compound, symmetry, case, measured, theory, remark, result
NaGaTe2, I4/mcm, -, -, DD-r²SCANH with spin-orbit coupling, -, calculated electronic band gap 0.95 eV
AlSiAs, Pmn21, -, -, DFT-r2SCAN, -, crystallographic density D_x 3.27 g/cm³; formation energy with respect to competing phases 38 meV/atom; cohesive energy of the solid 4.09 eV/atom
Si2O3CN2, R32, -, -, the Bethe-Salpeter equation for an X-ray absorption spectrum (on r²SCAN's bands), -, N K-edge XANES first-peak cross section (BSE) 4.37 Mb
Sc2Ni2SnTe, P-4m2, -, -, DFT-HSE06, -, calculated lowest direct bandgap 0.25 eV; crystallographic density D_x 6.70 g/cm³; formation energy with respect to competing phases 13 meV/atom
Hf3ScN, Pmn21, -, -, "Eliashberg theory (on r²SCAN's linear response, with PBEsol's spin-orbit correction)", -, "Sommerfeld coefficient γ (r2SCAN, SOC-corrected where applicable) 10.94 mJ/(mol K²); anisotropic Eliashberg T_c (r2SCAN, with any spin-orbit correction) 0.2 K; electron-phonon mass enhancement parameter λ 0.36; isotropic Migdal–Eliashberg critical temperature 0.1 K; London magnetic penetration depth of the defect-free crystal (r2SCAN plus any SOC correction) 127 nm; clean-limit coherence length (r2SCAN, with any SOC correction) 1474 nm"
AgBiS2 (silver bismuth sulfide), R-3m, -, -, DFT-r2SCAN, -, shear modulus μ 18 GPa; Young modulus 51 GPa
CuNi3O4, I4/mcm, -, -, r²SCANh, -, calculated electronic band gap 1.66 eV
Sc4TlKTe8, R3m, -, -, DFT-PBEsol, -, crystallographic density D_x 5.10 g/cm³; formation energy with respect to competing phases 50 meV/atom; D(E_F) 0.22 per eV per atom
RhNb2B2 (310) surface, P4/mnc, -, -, DFT-r2SCAN, -, surface energy per unit area 2.81 J/m2
Hg2TeS, I-42d, -, -, DFT-r2SCAN, -, ΔH_f -0.18 eV/atom
ZnNi2Fe, P4/mmm, -, -, DFT-r2SCAN, the magnetic order is undecided, maximum local magnetic moment 3.05 Bohr magnetons; J_s 0.99 T; magnitude of the spin polarization at the Fermi level 43 %; energy by which FM order is favored over the best competing order 2 meV per magnetic atom
W4Ta3B2, Cmmm, -, -, DFT-r2SCAN, -, average volume per atom 14.1 A^3/atom
PdRh3La2Ge4, P-4m2, -, -, DFT-r2SCAN, -, calculated electronic band gap 0.00 eV
Zr2BS, R-3m, -, -, DFT-r2SCAN, -, crystallographic density D_x 5.68 g/cm³; formation energy with respect to competing phases 23 meV/atom; cohesive energy of the solid 6.49 eV/atom; D(E_F) 0.31 per eV per atom
AgCu7, Pmmm, -, -, DFT-r2SCAN, -, bulk modulus B_0 151 GPa
2H-molybdenum ditelluride, -, temperature: 300, "thermal conductivity = 2.5 W/(m K) (single crystal, along c, 300 K, TDTR)", r²SCAN+rVV10, -, phonon thermal conductivity along the c axis at room temperature from r2SCAN Boltzmann transport calculations 2.31 W/(m·K)
Sc2WO6, P42/mnm, -, -, "r²SCAN, at 300 K with vibrations", -, "mean atomic volume at room temperature (r²SCAN, lattice vibrations included) 11.82 A^3/atom"
TiHf3Pb4O12, Pc, -, -, DFT-HSE06, -, calculated electronic band gap 3.58 eV
IrPSe, P213, temperature: 300, -, DFT-r2SCAN, -, phonon thermal conductivity along the c axis at room temperature from r2SCAN Boltzmann transport calculations 39.44 W/(m·K); increase in κ_L from natural abundance to isotopically pure at room temperature in r2SCAN 4.2 %
AlZn2AgTe4, I-42m, "temperature: 900, bands: hse06, carriers: electrons, doping: 19", -, r²SCAN's bands fitted to HSE06's (with spin-orbit coupling), -, "HSE06 band gap of the underlying bands, including spin–orbit coupling 1.79 eV"
Re3H, P-3m1, -, -, DFT-r2SCAN, -, average volume per atom 11.5 A^3/atom
AlNiSi, F-43m, -, -, DFT-r2SCAN, -, ΔH_f -0.53 eV/atom
VTi2O6, P42/m, -, -, r²SCANh, -, maximum local magnetic moment 0.73 Bohr magnetons; J_s 0.00 T; energy by which FM order is favored over the best competing order -2 meV per magnetic atom
Be4ZnTe5, I-4m2, temperature: 300, -, Boltzmann equation in r²SCAN, -, "Tr(κ_L)/3 (r2SCAN, T = 300 K) 24.2 W/(m·K); lattice thermal conductivity along the least conductive direction at room temperature (BTE, r2SCAN) 14.13 W/(m·K); highest-to-lowest directional ratio of lattice thermal conductivity κ_l at room temperature obtained by solving the BTE with r2SCAN force constants 2.07; average phonon broadening relative to mode frequency at room temperature from the BTE with the r2SCAN functional 0.44 %; fraction of the phonon thermal conductivity carried by interband tunneling at room temperature (r2SCAN BTE) 0.40 %"